With MEAM (force field), we obtain for PtNi4 (I4/m) (-4.5% uniaxial strain along [110], other dimensions held) (remark: without LO-TO splitting) a highest phonon wavenumber at q = 0 (without LO–TO splitting) of 297 cm^-1.

With PET-OMat-S (machine-learned potential), we obtain for Na₃CrH₆ (R-3) (remark: without LO-TO splitting) a highest phonon wavenumber at q = 0 (without LO–TO splitting) of 1644 cm^-1.

Calculations on BaRa3F8 (Pm-3m) with PET-MAD-S 1.6 (machine-learned potential) yield a cell volume per atom of 21.8 A^3/atom.

Calculations on TaFeNiGa (I-4m2) with optB86b-vdW yield a magnetic moment of 0.36 μ_B/atom.

With SOGGA, we obtain for Pd₇Ga (Fm-3m) a cell volume per atom of 14.3 A^3/atom.

With PBE0, we obtain for InSb (uniaxial strain ε = +2.4% along [001]) a calculated E_g^dir of 0.790 eV. Experiment gives unstrained InSb (ZnS type, F-43m) a band gap of 0.17 eV (298 K).

With AM05, we obtain for SrSiAs₂ (I-42d) a harmonic average of the effective mass of holes over crystal directions of 0.263 mₑ.

With r2SCAN, we obtain for BaZn2SiSn (I4mm) (on the lattice of BaZn2AlSn) a ρ_0λ along c of 56.20 10⁻¹⁶ Ω m².

Calculations on RbRaF₆ (Pm-3) with PET-MAD-S 1.6 (machine-learned potential) (remark: without LO-TO splitting) yield a highest phonon wavenumber at q = 0 (without LO–TO splitting) of 259 cm^-1.

Calculations on ordered PbS₀.₅Se₀.₅ (P-4m2) with WC yield a cell volume per atom of 36.8 A^3/atom.

Calculations on Li2H6PtO6 (P-3) (-2.25% biaxial strain in the (0001) plane, other dimensions held) with r²SCAN+D3(BJ) yield a calculated E_g^dir of 3.160 eV.

Calculations on Ru₃Al₅ (P-6m2) with r2SCAN (remark: doubtful) yield a density of electronic states g(E) within roughly 0.2 eV on either side of the Fermi level of 0.436 states/eV per atom.

Calculations on MnTe (Cmc2₁) (uniaxial strain ε = +2.4% along [100]) with optB88-vdW+U yield a cell volume per atom of 33.3 A^3/atom. Measurements on unstrained MnTe (P63/mmc) find a volume of 25.70 Å³/atom (300 K, diffraction).

With r2SCAN, we obtain for bct Si (I4/mmm) a cell volume per atom of 21.2 A^3/atom. Experiment gives Si (Fd-3m) a volume of 20.02 Å³/atom (diffraction).

Calculations on PdCuAsSe (P4/nmm) with HSE06 yield a cell volume per atom of 22.3 A^3/atom.

Calculations on MgZnI2 (P63/mmc) with PET-OMAD-S (machine-learned potential) yield an E_form of -0.58 eV atom⁻¹.